HfGeTe4 [Cmc2_1] / HSE06+D3 / calculated minimum direct band gap 0.66 eV / bandgap calculated with spin–orbit coupling (SOC) 0.46 eV / crystallographic density Dx 7.75 g cm⁻³ / formation energy with respect to competing phases -20 meV atom⁻¹; vs measured: optical gap 0.6 eV (assuming an indirect gap, at room temperature, from a Tauc plot of absorption), density 7.35 g/cm³ (orthorhombic, 113 K, X-ray density)
Zn3BeTe4 [I-42m] / HSE06 hybrid DFT / calculated minimum direct band gap 2.72 eV / bandgap calculated with spin–orbit coupling (SOC) 2.41 eV
YHSe [P-6m2] / HSE06 hybrid DFT / calculated minimum direct band gap 2.74 eV
InGa2Sb3 [Cc] / HSE06 hybrid DFT / calculated minimum direct band gap 0.65 eV
LaZn2PN4 [I-42m] / HSE06 hybrid DFT / calculated minimum direct band gap 3.76 eV / bandgap calculated with spin–orbit coupling (SOC) 3.21 eV
Lu2CdO4 [Fd-3m] / HSE06 hybrid DFT / calculated minimum direct band gap 3.82 eV / bandgap calculated with spin–orbit coupling (SOC) 3.79 eV
CaBiO3 [R3] / HSE06 hybrid DFT / calculated minimum direct band gap 3.00 eV / bandgap calculated with spin–orbit coupling (SOC) 2.79 eV
pseudobrookite CoTi2O5 / HSE06 hybrid DFT / calculated minimum direct band gap 3.09 eV
ordered Hg0.25Zn0.75S [P-43m] / HSE06 hybrid DFT / calculated minimum direct band gap 2.44 eV
Zn4Se3S [R3m] / HSE06 hybrid DFT / calculated minimum direct band gap 2.53 eV
Sc4Zr3O12 [R-3] / HSE06 hybrid DFT / calculated minimum direct band gap 5.89 eV
Mg7TeBr12 [R-3] / HSE06 hybrid DFT / calculated minimum direct band gap 4.54 eV / bandgap calculated with spin–orbit coupling (SOC) 4.38 eV